First-principles data

In experiments on CoO4P (Pnma), the ordered moment is 3.1 μB (for Co, neutron powder diffraction). When olivine CoO₄P is calculated with r2SCAN (remark: not the ground state), the maximum local spin moment is 3.027 μB.